Calculated properties

PBEsol gives CoNiSi4 (100) in C2/m (6.2 Å thick) a work function of 5.06 eV.
LDA gives substitutional Cd on the Al site (Cd_Al) (site 1 of 2) in ordered Sc0.5Al0.5N in P-3m1 (1 out of 12) (remark: doubtful: it includes the strain energy of another functional's geometry) a substitution energy of 6.09 eV.
PET-MAD-S 1.6 (machine-learned potential) gives TiTaGe2Si2 (100) in C2 (4.2 Å thick) a surface energy of 1.45 J/m2.
WC gives TiRuO4 in P-421m a density of states within about 0.4 eV of the Fermi level of 0.520 states/eV per atom.
PBEsol predicts that CoSnO3 in R32 has a lattice constant a of 5.247 Å, a lattice constant c of 14.08 Å, a density of 6.696 g/cm³, a mean distance to the nearest neighbour of 2.035 Å and a mean distance from Co to its 6 nearest neighbours of 2.096 Å.
PET-OMat-S (machine-learned potential) predicts that La3Sn7 (100) in Cmmm (9.1 Å thick) has a surface energy of 0.67 J/m2.
PBE+D3(BJ) predicts that a neutral missing W atom (v_W) in 2H-WSe2 in P63/mmc (24-atom supercell at +2.4% (0001) epitaxial strain) has a mean outward shift of the defect site's first shell of neighbours of -0.015 Å and a largest shift of a host atom of 0.048 Å.
PBEsol gives ordered Al0.5Ga0.5P in P4/mmm a density of states within about 0.4 eV of the Fermi level of 0.412 states/eV per atom.
PBE gives Pd (111) in Fm-3m (4.5 Å thick) a surface energy of 1.36 J/m2. As measured, Pd (fcc, Fm-3m) has a mean surface energy of 2.1 J/m².
r2SCAN+D3(BJ) gives Nb substituting for W (site 1 of 2) in TaW2MoS8 in Pmm2 (12.5% Nb) a density of states within about 0.4 eV of the Fermi level of 0.254 states/eV per atom.
PBEsol predicts that KAg3Se2 in C2/m has a volume of 23.0 Å³/atom. In experiments on KAg3Se2 (C2/m), the volume is 23.98 Å³/atom (diffraction).
PBEsol gives a (001) slab of clinocervantite (SbO2) (11.7 Å thick) a work function of 6.36 eV.
PBEsol predicts that beta-Li5AlO4 (010) (12.8 Å thick) has an electron affinity of 1.61 eV.
PBE gives α-Ti (11-20) (7.3 Å thick) a mean distance to the nearest neighbour of 2.748 Å, a distance between the film's outermost nuclei of 5.637 Å and a shortest distance between two atoms of 2.729 Å.
r2SCAN predicts that Zn at the B position in MoB4 (molybdenum tetraboride) in #71 (substitution level 1/20) (remark: doubtful: it includes the strain energy of another functional's geometry) has a substitution energy of 2.06 eV.
PET-OMAD-S+D3(BJ) (machine-learned potential) predicts that an ultrathin sheet of Sb2S3 in C2/m (1 monolayer) has a cleavage energy of 0.54 J/m2.